| compound | symmetry | case | theory | remark | result | measured |
|---|---|---|---|---|---|---|
| paraelectric SbSI | - | - | HSE06+D3 | - | mean atomic volume 28 Å^3/atom | volume = 29.49 Å³/atom (diffraction) |
| Mn₂BaAs₂ | I4/mmm, tetragonal | - | revPBE | - | P-wave velocity 3.76 km s⁻¹; vT 2.19 km s⁻¹; Debye characteristic temperature 251 K | Debye temperature = 246 K (tetragonal ThCr2Si2-type, calorimetric, low-temperature heat capacity) |
| YGa | Cmcm | - | rVV10 | - | cell parameter a 4.358 Å; cell length b 10.937 Å; unit-cell parameter c 4.079 Å | a = 4.302, b = 10.86, c = 4.073 Å (on the paper's own axes) |
| CsOH | Cmc2₁, orthorhombic | - | r2SCANh | - | mean atomic volume 18 Å^3/atom | - |
| MgFe2O4 | Imma | - | HSE06+D3 | D3 may have made this false | cell parameter a 5.875 Å; cell length b 5.877 Å; unit-cell parameter c 8.292 Å | - |
| spinel Ga₂ZnO₄ | - | - | HSE06+D3 | - | ΔHf -1.9 eV atom⁻¹ | - |
| orthorhombic perovskite MnNaF₃ | - | - | revTPSS | - | cell parameter a 5.785 Å; cell length b 8.020 Å; unit-cell parameter c 5.555 Å | a = 5.747, b = 8.004, c = 5.548 Å (diffraction, on the paper's own axes) |
| orthorhombic ZnSb | Pbca, orthorhombic | at the r2SCAN geometry | CAM-B3LYP | - | calculated electronic band gap 2.8 eV | band gap = 0.56 eV (298 K, from conductivity slope or optical absorption edge, not stated which) |
| Fe₄O₅ | Cmcm, orthorhombic | - | B3LYP | - | mean atomic volume 10 Å^3/atom | volume = 9.94 Å³/atom (diffraction) |
| 1T-TiTe2 | P-3m1 | - | revTPSS | - | cell parameter a 3.722 Å; unit-cell parameter c 6.594 Å | a = 3.77, c = 6.51 Å (CdI2 type (C6)) |
| NbCuCs₂Se₄ | Fddd, orthorhombic | - | revPBE | - | ΔHf -1.0 eV atom⁻¹ | - |
| Cd₃Cs₂Te₄ | Ibam, orthorhombic | at the r2SCAN+rVV10 geometry | G0W0@r2SCAN | - | calculated electronic band gap 3.0 eV | band gap = 2.45 eV (single crystal, direct, undoped) |
| chalcopyrite CdGeAs₂ | - | - | OFR2 | - | cell parameter a 5.937 Å; unit-cell parameter c 11.251 Å | a = 5.945, c = 11.215 Å (tetragonal chalcopyrite, high-resolution XRD) |
| Cs₅P₅Se₁₂ | P4̄, tetragonal | - | r2SCAN+D3 | - | cell parameter a 13.920 Å; unit-cell parameter c 7.542 Å | a = 13.968, c = 7.546 Å (292 K, diffraction) |
| TiS3 | P21/m | - | PBE0 | the highest polar mode's | TO phonon wavenumber at the Brillouin zone centre 592 cm-1 | - |
| chalcopyrite FeCuS₂ | - | - | r2SCAN+D4 | - | ΔHf -0.6 eV atom⁻¹ | formation enthalpy = -45.5 kcal/mol (298 K) |